compound & space group & case & theory & result & observed \\
\hline
ZrAuZnSn & Pmmm & - & SCAN & electronic density of states near the Fermi level (within about 0.2 eV) 0.345 states/eV per atom; Fermi-surface average of v$_F$ 6.613 10⁵ m/s & - \\
MoTi3CN & Amm2 & - & r2SCAN & electronic density of states near the Fermi level (within about 0.2 eV) 0.533 states/eV per atom & - \\
Mo$_5$Nb$_3$ & Amm2 & - & r²SCAN+SOC & electronic density of states near the Fermi level (within about 0.2 eV) 0.541 states/eV per atom & - \\
RhSiY$_2$ & Amm2 & - & rev-vdW-DF2 & electronic density of states near the Fermi level (within about 0.2 eV) 0.707 states/eV per atom; Fermi-surface average of v$_F$ 3.053 10⁵ m/s & - \\
BiHfZn & I4/mmm & constrained to the TiZnBi lattice & r²SCAN+D3(BJ)+SOC & electronic density of states near the Fermi level (within about 0.2 eV) 0.411 states/eV per atom & - \\
AgCu$_2$Zn$_4$ & I4/mmm & - & HSE06 & electronic density of states near the Fermi level (within about 0.2 eV) 0.197 states/eV per atom & - \\
Ca2LaNi & P4mm & - & PBEsol & electronic density of states near the Fermi level (within about 0.2 eV) 0.981 states/eV per atom; Fermi-surface average of v$_F$ 2.444 10⁵ m/s; G$_{VRH}$ 13.23 GPa; VRH Young's modulus 34.69 GPa; elastic modulus C$_{11}$ 71.56 GPa; elastic modulus C$_{12}$ 12.12 GPa & - \\
AsCZr$_2$ & R3m & constrained to the Ti$_2$CAs lattice & HSE06 & electronic density of states near the Fermi level (within about 0.2 eV) 0.454 states/eV per atom; Fermi-surface average of v$_F$ 5.305 10⁵ m/s & - \\
CaGaPt$_2$Sr & Imm2 & under biaxial strain of -0.5% in the (010) plane & r²SCAN+SOC & electronic density of states near the Fermi level (within about 0.2 eV) 0.356 states/eV per atom & - \\
NiSi2 & Fm-3m & +1.2% biaxial strain in the (111) plane & GAM & electronic density of states near the Fermi level (within about 0.2 eV) 0.303 states/eV per atom; Fermi-surface average of v$_F$ 6.618 10⁵ m/s; direction-averaged ω$_p$ 5.611 eV; Drude ħω_p (ab-plane component) 5.676 eV; free-carrier plasma energy in the c direction 5.480 eV; directionally averaged resistivity–mean free path product 12.17 10⁻¹⁶ Ω m² & unstrained NiSi2 (Fm-3m): plasma energy 4.6 eV (Drude fit to optical constants); unstrained NiSi2 (Fm-3m): plasma energy 4.6 eV \\
CNTa$_4$ & P$\bar{3}$m1 & - & PBEsol & electronic density of states near the Fermi level (within about 0.2 eV) 0.352 states/eV per atom; G$_{VRH}$ 140.6 GPa; VRH Young's modulus 361.5 GPa; elastic modulus C$_{11}$ 481.2 GPa; elastic modulus C$_{12}$ 167.9 GPa; elastic modulus C$_{13}$ 185.8 GPa & - \\
Ba$_2$NbO$_6$Zr & Fm$\bar{3}$m & external pressure of 6 GPa & r²SCAN+SOC & electronic density of states near the Fermi level (within about 0.2 eV) 0.209 states/eV per atom & - \\
InSe$_3$Sn & P$\bar{3}$1m & - & rVV10 & electronic density of states near the Fermi level (within about 0.2 eV) 0.085 states/eV per atom; G$_{VRH}$ 10.17 GPa; VRH Young's modulus 27.40 GPa; elastic modulus C$_{11}$ 76.13 GPa; elastic modulus C$_{12}$ 28.79 GPa; elastic modulus C$_{13}$ 13.20 GPa & - \\
Cu$_2$Ni$_3$Y & P6/mmm & - & PBEsol & electronic density of states near the Fermi level (within about 0.2 eV) 0.685 states/eV per atom; G$_{VRH}$ 70.83 GPa; VRH Young's modulus 184.5 GPa; elastic modulus C$_{11}$ 241.5 GPa; elastic modulus C$_{12}$ 111.9 GPa; elastic modulus C$_{13}$ 100.5 GPa & - \\
Au$_2$CaIn & P4/mmm & - & MS2 & electronic density of states near the Fermi level (within about 0.2 eV) 0.362 states/eV per atom; Fermi-surface average of v$_F$ 9.156 10⁵ m/s & - \\
Cu$_3$V & Pm$\bar{3}$m & - & rVV10 & electronic density of states near the Fermi level (within about 0.2 eV) 0.704 states/eV per atom; Fermi-surface average of v$_F$ 3.473 10⁵ m/s; spin polarization near E$_F$ -7.36 %; highest spin magnetic moment among all atomic sites 2.148 μ_B & - \\